Simulation summary

titanium nickel phosphide TiNiP2 [Pnma]; r2SCAN, from the optical spectrum; plasma frequency of the conduction electrons 3.26 eV
MnVO4 [Imma]; DFT-r2SCAN; bulk modulus B0 127 GPa
InPS4 [I-4]; B3LYP; average volume per atom 27.4 A^3/atom; vs experimental value: volume = 23.87 Å³/atom (diffraction)
Ba(SCN)Cl [P21/m]; r2SCANh (remark: without LO-TO splitting); maximum zone-center phonon frequency (no LO-TO splitting) 2149 1/cm
ordered Hg0.5Zn0.5Se0.5S0.5 [R3m]; DFT-r2SCAN; crystal density 6.45 g cm⁻³; decomposition energy (negative if stable) 77 meV/atom; cohesive energy 2.39 eV per atom
sodium hafnium oxide Na6Hf2O7 [P-1]; DD-RSH-CAM with spin-orbit coupling; calculated difference between the lowest direct and fundamental band gaps (E_dir − Eg) in DD-RSH-CAM 0.02 eV
ordered Mg0.5Hg0.5GeP2 [I-4], (110) face; DFT-r2SCAN; specific surface energy 0.72 J m⁻²
distrontium rhodate (Sr2RhO4) [I4/mmm]; DFT-r2SCAN (remark: the magnetic order is undecided); net magnetization 0.15 μ_B/atom
titanium tin oxide TiSn4O10 [P-1]; DFT-r2SCAN; r2SCAN-BTE κl ∥ a at 300 K 17.71 W/m-K; r2SCAN lattice thermal conductivity κL in the b direction at 300 K from the phonon Boltzmann equation 19.89 W/m-K; κph ∥ c (300 K, BTE, r2SCAN) 19.63 W/m-K; MFP below which phonons contribute 50% of κ_lat at 300 K (r²SCAN, BTE) 81.4 nm; average lattice thermal conductivity κL at 300 K without isotope scattering (Boltzmann transport equation, r2SCAN) 19.75 W/m-K; r2SCAN BTE 4ph share of heat-carrying phonon scattering at T = 300 K 3.6 %
Sc4CoNi2 intermetallic [R-3m]; DFT-r2SCAN; bulk modulus B0 89 GPa
lutetium cadmium selenide Lu2CdSe4 [Fd-3m]; strained cells' levels (r2SCAN, without spin-orbit coupling); deformation potential constant for holes 0.9 eV
hR24-WB3 [R-3m]; Ziman's formula (on r2SCAN's electron-phonon coupling, with PBEsol's spin-orbit correction); relative increase in electron-phonon resistivity with temperature at 300 K in r²SCAN (spin-orbit correction included, if any) 0.510 % per K
Ti2GeH [I4/mcm]; anisotropic Eliashberg theory in r2SCAN; r2SCAN superconducting critical temperature from the anisotropic Eliashberg equations with any spin–orbit coupling (SOC) correction applied 0.0 K
LiLa(CO3)2 [C2/c]; r2SCAN+rVV10; average volume per atom 11.2 A^3/atom
LaNi2Al3 intermetallic [Cmcm]; DFT-r2SCAN; λ⟨ω²⟩ (r2SCAN, with any SOC correction) 123 meV²; Allen-Dynes logarithmic average frequency ωln (r2SCAN, any SOC correction included) 17.7 meV; μ₀H_c(0 K) 0 mT
W6Mo intermetallic [R-3]; Ziman's formula (on r2SCAN's electron-phonon coupling, with PBEsol's spin-orbit correction); relative increase in electron-phonon resistivity with temperature at 300 K in r²SCAN (spin-orbit correction included, if any) 0.372 % per K